Simulation summary

* Ga$_3$InZn (space group Cm, monoclinic): r2SCAN bulk modulus 57 GPa
* TiTaCN (space group R-3m): PBEsol volume 10.2 Å³ per atom
* GaNiIr$_2$ (space group P4/mmm, tetragonal): OFR2 formation energy -0.20 eV per atom
* Bi$_2$MgSrRb$_2$ (space group P$\bar{4}$m2, tetragonal): HSE06 calculated smallest direct gap 1.000 eV
* manganese aluminum (MnAl) (space group Pm$\bar{3}$m, cubic), biaxially strained by -0.8% in the (110) plane: PBEsol (remark: without LO-TO splitting) highest zone-center phonon frequency 363 cm⁻¹
* Mo$_4$W$_3$Nb$_2$ (space group P$\bar{3}$m1, trigonal), biaxially strained by -0.5% in the (0001) plane: PBEsol lowest optical phonon at the zone centre (negative if imaginary) 117.6 cm⁻¹
* ditungsten boride (W$_2$B) (space group I4/mcm, tetragonal), +3% [100] uniaxial strain: PET-OMAD-S (machine-learned potential) (remark: without LO-TO splitting) highest zone-center phonon frequency 550 cm⁻¹
* Ni$_4$CaSr$_3$C$_4$ (space group I$\bar{4}$2m, tetragonal): PBEsol longitudinal speed of sound in a polycrystal 5.566 km/s, transverse speed of sound in a polycrystal 2.909 km/s, elastic Debye temperature 377.6 K
* NbTaLu$_2$Se$_8$ (space group P2, monoclinic): HSE06 (remark: doubtful: the cell and its end members may not have kept one structure) energy of mixing from LuTaSe4 and LuNbSe4 in the P2/c structure 0.125 meV/atom
* Sc$_4$CaSrO$_8$ (space group F$\bar{4}$3m, cubic), (110) biaxial strain, ε$_∥$ = +2.25%, ε$_⊥$ = 0: HSE06 lowest optical phonon at the zone centre (negative if imaginary) 151.5 cm⁻¹
* HfSnSe2Te2 (space group Pm): BEEF-vdW density of states within about 0.2 eV of the Fermi level 0.278 states/eV per atom
* chalcopyrite CuBS$_2$: LDA calculated band gap 1.64 eV [observed: optical gap = 3.61 eV (at an unstated temperature, by diffuse reflectance, on a powder)]
* bismuth niobate (BiNbO$_4$) (space group C2/c, monoclinic), biaxially strained by -2% in the (001) plane: LC-ωPBE calculated band gap 8.81 eV [observed: unstrained BiNbO4 (phase not stated): band gap = 3.5 eV]
* AlSb (space group F-43m), +1.5% biaxial strain in the (110) plane: PBEsol calculated band gap 0.99 eV [observed: unstrained AlSb (cubic, F-43m): band gap = 1.62 eV (298 K)]
* AlGeO3 (space group P-31m), at 5 GPa: GW (G₀W₀@r2SCAN) calculated smallest direct gap 6.657 eV
* GaHg$_2$CuSeS$_3$ (space group P1, triclinic): PBEsol transverse speed of sound in a polycrystal 1.872 km/s, elastic Debye temperature 222.6 K